DFT results

Bi₄PbSnZnBe (space group I4̄, No. 82)
functional: PET-OMat-S (machine-learned potential)
mean atomic volume: 34.6 A^3/atom

Zn₄Mg₃S₇ (space group R3m, No. 160)
functional: HSE06
mean atomic volume: 21.1 A^3/atom

ZnCaOS (space group P6₃mc, No. 186)
functional: MS0
mean atomic volume: 17.6 A^3/atom

L12 MgAg₃
functional: r²SCAN+D3(BJ)
mean atomic volume: 17.0 A^3/atom
experiment: volume 17.34 Å³/atom (diffraction)

InSb3STeSe4 (space group Cm)
functional: rVV10
mean atomic volume: 28.7 A^3/atom

GaAlSc (space group I4/mmm, No. 139)
functional: r2SCAN
mean atomic volume: 18.2 A^3/atom

GaSbSe (space group Pm, No. 6)
functional: rVV10
mean atomic volume: 30.3 A^3/atom

MgGeO₃ ilmenite, under uniaxial strain of -3% in the [0001] direction
functional: WC
mean atomic volume: 9.8 A^3/atom
experiment: unstrained MgGeO3 (R-3): volume 9.67 Å³/atom (diffraction)

CuCo₄Nb₃ (space group I4/mmm, No. 139)
functional: MACE-MPA-0 (machine-learned potential)
mean atomic volume: 13.5 A^3/atom

ε-InSe
functional: rVV10
mean atomic volume: 30.7 A^3/atom

TiO3 (space group P63/mmc)
functional: PBEsol
mean atomic volume: 13.8 A^3/atom

Ag4SnSb (space group P4/mmm)
functional: LDA
mean atomic volume: 18.8 A^3/atom

BaPBiO6 (space group P312)
functional: MS-PBEl
mean atomic volume: 15.0 A^3/atom

CuPt (space group P4/nmm, No. 129)
functional: LDA
mean atomic volume: 12.8 A^3/atom

Au2AgZn (space group P4/mmm)
functional: LDA
mean atomic volume: 15.7 A^3/atom

In₂BaSe₄ (space group I422, No. 97)
functional: r²SCAN+SOC
mean atomic volume: 31.9 A^3/atom

CdRb₂F₂I₂ (space group I4/mmm, No. 139)
functional: rev-vdW-DF2
mean atomic volume: 29.0 A^3/atom

B2NP (space group P-4m2), at 4 GPa
functional: optB86b-vdW
mean atomic volume: 8.6 A^3/atom

AlSiS₃ (space group P3̄1m, No. 162)
functional: HISS
mean atomic volume: 19.0 A^3/atom

InTiZr₄ (space group P4/mmm, No. 123)
functional: OFR2
mean atomic volume: 21.5 A^3/atom

Li2GeSe3 (space group Cc)
functional: r2SCAN
mean atomic volume: 23.8 A^3/atom

BaSr2Y4O9 (space group R3)
functional: SevenNet-l3i5 (machine-learned potential)
mean atomic volume: 16.9 A^3/atom

CdAuCuSiTe₄ (space group I4̄, No. 82)
functional: sX-LDA
mean atomic volume: 28.7 A^3/atom

Cu₃AsSe₄ (space group P4̄3m, No. 215), 0.5 GPa
functional: r2SCAN
mean atomic volume: 21.3 A^3/atom

ZnRu₂V (space group P4/mmm, No. 123)
functional: LDA
mean atomic volume: 12.8 A^3/atom

PtPdH₆ (space group R3̄, No. 148), under biaxial strain of +0.8% in the (101̄0) plane
functional: TM
mean atomic volume: 7.9 A^3/atom

ScLaO₃ (space group R3c, No. 161)
functional: PET-MAD-S 1.6 (machine-learned potential)
mean atomic volume: 13.4 A^3/atom
experiment: ScLaO3 (Pnma): volume 13.31 Å³/atom (diffraction)

RbC₂N₂Br (space group C2/m, No. 12), under biaxial strain of -1.5% in the (001) plane
functional: WC
mean atomic volume: 28.6 A^3/atom

Ga₄In₃NAs₆ (space group Cm, No. 8)
functional: HISS
mean atomic volume: 22.5 A^3/atom

LiNaK₂S₂ (space group P4̄m2, No. 115)
functional: r2SCAN
mean atomic volume: 23.8 A^3/atom

RhAl3 (space group Cmcm)
functional: HSE06
mean atomic volume: 14.5 A^3/atom

TbMn2B2 (space group I4/mmm)
functional: r2SCAN
remark: not the ground state; doubtful
mean atomic volume: 12.8 A^3/atom